r²SCAN+SOC run on AuCu₃(100) in I4/mmm, tetragonal, film 3.7 angstroms in thickness finished: average DOS within approximately ±0.2 eV of the Fermi level = 0.338 states/eV per atom
r2SCAN run on Hf6FeNi in I4/mmm, (100) surface, 11.2 Å film finished: calculated bandgap energy = 0.00 eV
HISS run on Y₃MnAl₃Ge₂(101̄0) in P6̄2m, hexagonal, film 11.9 angstroms in thickness (remark: not the ground state) finished: calculated bandgap energy = 0.00 eV
r2SCAN run on BaSr3Sb2O in I4mm finished: cell parameter a = 5.021 Å, c lattice constant = 17.83 Å, ρ_calc = 4.874 g/cm^3, mean nearest-neighbour distance = 2.921 Å, minimum distance between any two atoms = 2.524 Å
PBEsol run on EuFeO₃ in Pnma, orthorhombic (remark: not the ground state) finished: mean atomic volume = 10.7 Å³ per atom; vs observed: volume = 11.57 Å³/atom (diffraction)
PBEsol run on Au₉CuIn₂ in P4/mmm, tetragonal, Ni(Au) (site 3 of 4), 1/18 substitution finished: substitution energy E_sub = 0.16 eV
AM05 run on Hf3Pd4Si4 in Immm finished: average DOS within approximately ±0.4 eV of the Fermi level = 0.342 states/eV per atom
HISS run on ordered In₀.₇₅Ga₀.₂₅P₀.₇₅Sb₀.₂₅(010) in Amm2, orthorhombic, film 16.7 angstroms in thickness finished: calculated minimum direct band gap = 1.049 eV
PET-OMAD-S (machine-learned potential) run on HfTa₂NbC₄ in R3m, rhombohedral finished: formation energy = -0.79 eV/atom
PBEsol run on SnIn2GeP4 in Fmm2, neutral P vacancy (site 1 of 2), 32-atom cell finished: average DOS within approximately ±0.4 eV of the Fermi level = 0.178 states/eV per atom
HSE06 run on TlCdSb, (010) thin film, ~10 Å thick, outermost Tl replaced by Na finished: calculated bandgap energy = 0.93 eV
r2SCAN run on Ti₃Co₃RuAl in C222₁, orthorhombic finished: formation energy = -0.59 eV/atom
HSE06 run on Sc₅PS₄(001) in Immm, orthorhombic, film 9.1 angstroms in thickness finished: average DOS within approximately ±0.2 eV of the Fermi level = 0.488 states/eV per atom
PBEsol run on Mn₃Ni(100) in I4/mmm, tetragonal, film 5.2 angstroms in thickness (remark: doubtful) finished: net spin moment = 0.90 μB/atom
HSE06 run on ordered Mg₀.₂Zn₀.₈Se₀.₈Te₀.₂(010) in Cm, monoclinic, film 4.1 angstroms in thickness finished: mean nearest-neighbour distance = 2.417 Å, film thickness measured between the outermost atomic centers = 2.808 Å, minimum distance between any two atoms = 2.375 Å
TM run on PdSnSe₄ in P2/m, monoclinic, two-dimensional structure, 3-layer-thick film finished: E_vac − E_VBM = 5.39 eV
r²SCAN+D4 run on CdZn₆O₇ in C2, monoclinic, Hᵢ×, 28-atom supercell, referenced to the pure elements finished: formation energy = 0.93 eV
MACE-MPA-0 (machine-learned potential) run on PrB4 in P4/mbm finished: mean atomic volume = 11.0 Å³ per atom
PBEsol run on Ta₄Nb₂TiC₇ in Cm, monoclinic, V(C)× (site 7 of 7), 42-atom host supercell finished: average DOS within approximately ±0.4 eV of the Fermi level = 0.346 states/eV per atom
HSE06 run on omega-phase titanium, Co(Ti) (11-fold site), 1/36 substitution finished: average DOS within approximately ±0.4 eV of the Fermi level = 0.625 states/eV per atom
LDA run on ScCoH₃ in Cmcm, orthorhombic, Hᵢ×, 40-atom supercell, referenced to the pure elements (remark: doubtful: it includes the strain energy of another functional's geometry) finished: formation energy = -0.29 eV
PBEsol run on MgNi₆As₃P in P6̄m2, hexagonal finished: formation energy = -0.43 eV/atom
r2SCAN run on CdZn₅S₄Se₂ in Pm, monoclinic finished: cell parameter a = 6.810 Å, cell parameter along the b axis = 3.924 Å, c lattice constant = 9.655 Å
PBEsol run on ScInGaN₃ in P3m1, trigonal, V(Ga)× (site 1 of 2), 36-atom supercell, referenced to the pure elements finished: formation energy = 7.01 eV
TASK run on Nb₄Mo(110) in I4/m, tetragonal, film 10.3 angstroms in thickness finished: average DOS within approximately ±0.2 eV of the Fermi level = 0.915 states/eV per atom
r2SCAN run on V₂TiMoO₈ in Immm, orthorhombic finished: cell parameter a = 5.838 Å, cell parameter along the b axis = 6.496 Å, c lattice constant = 6.551 Å, ρ_calc = 4.995 g/cm^3, mean nearest-neighbour distance = 1.946 Å, minimum distance between any two atoms = 1.923 Å
r²SCAN+D3(BJ) run on YSI in Pmmn, orthorhombic, two-dimensional structure, 2-layer-thick film finished: energy of cleavage = 0.19 J/m^2
r2SCAN run on Pd₄AgSn in C2/m, monoclinic finished: formation energy = -0.32 eV/atom
HSE06 run on Hf₃Zn₃N in Fd3̄m, cubic finished: average DOS within approximately ±0.4 eV of the Fermi level = 0.470 states/eV per atom
SCAN run on magnesium methanide (Mg₂C) in Fm3̄m, cubic, (111)-oriented surface, film 18.8 angstroms in thickness finished: E_vac − E_VBM = 3.07 eV
optB86b-vdW run on YZr₄O₉ in P1, triclinic, S(O) (site 4 of 9), doped with 11.1% sulfur finished: average DOS within approximately ±0.4 eV of the Fermi level = 0.270 states/eV per atom
HISS run on NiAu2In in I4/mmm, (100) surface, 4.0 Å film finished: vacuum work function = 4.46 eV